crystal & symmetry & system & method & volume per atom [Å³/atom] & experiment \\
\hline
Ag2 S1 & No. 63 & - & r2SCAN+D4 & 19.6 & Ag2 S1 (P21/c): volume 17.97 Å³/atom (diffraction) \\
O3 Sb2 & No. 164 & - & DFT (PBE) & 25.4 & O3 Sb2 (Fd-3m): volume 17.10 Å³/atom (diffraction) \\
B1 Fe3 & No. 63 & - & DFT (PBE) & 9.7 & - \\
Al4 Eu1 Re2 & No. 139 & - & r2SCAN meta-GGA & 16.7 & - \\
Hf7 Se1 Ti2 & No. 187 & - & r2SCAN meta-GGA & 20.9 & - \\
As1 Ir1 Th1 & No. 62 & spin-unpolarized & DFT (PBE) & 21.3 & - \\
Ag1 Ga3 Se2 Si1 & No. 160 & - & DFT (PBE) & 23.3 & - \\
Hg1 In2 Se4 & No. 82 & - & DFT (PBE) & 30.5 & volume 28.00 Å³/atom (diffraction) \\